First-principles data

[DFT (PBEsol)] Ta₃CrN₄ [C2/m], at 10 GPa: net magnetization = 0.0 μ_B/atom
[PET-OMat-S (machine-learned potential)] Ge₂Sc₂Te₅ [P-3m1] (remark: doubtful: it includes the strain energy of another functional's geometry): heat of formation = -0.7 eV atom⁻¹
[DFT (PBE)] ordered Ba₀.₅Ca₀.₅FeO₃ [P4/mmm]: net magnetization = 0.7 μ_B/atom
[DFT (PBEsol)] B2 RuGa [Pm-3m]: heat of formation = -0.3 eV atom⁻¹; vs expt.: formation enthalpy = -70.8 kJ/mol (powder, high-temperature direct synthesis calorimetry)
[DFT-LDA] mohite (Cu₂SnS₃), [010] axis strained uniaxially by -1.6%: volume = 19 Å^3/atom; vs expt.: unstrained Cu2SnS3 (Cc): volume = 20.11 Å³/atom (diffraction)
[B3LYP] ordered Sn₀.₂Ge₀.₈Te [Cm] (remark: doubtful): computed bandgap = 1.0 eV
[revPBE] YNbO4 [P21] (remark: doubtful: it includes the strain energy of another functional's geometry): heat of formation = -2.9 eV atom⁻¹
[PBE0] AgP₂ [P2₁/c], under +1.5% shear between [001] and [010]: computed bandgap = 2.0 eV
[GW (G0W0 from LDA)] wurtzite CuH: computed bandgap = 1.0 eV
[rev-vdW-DF2] AlBNSb [P3m1] (remark: without LO-TO splitting): highest Γ-point phonon frequency = 831 cm^-1
[MACE-MPA-0 (machine-learned potential)] Pb₃HfTi₂O₉ [P4mm] (remark: without LO-TO splitting): highest Γ-point phonon frequency = 877 cm^-1
[DFT (PBE)] Ca₃Hg₂ [P4/mbm] (remark: without LO-TO splitting): highest Γ-point phonon frequency = 161 cm^-1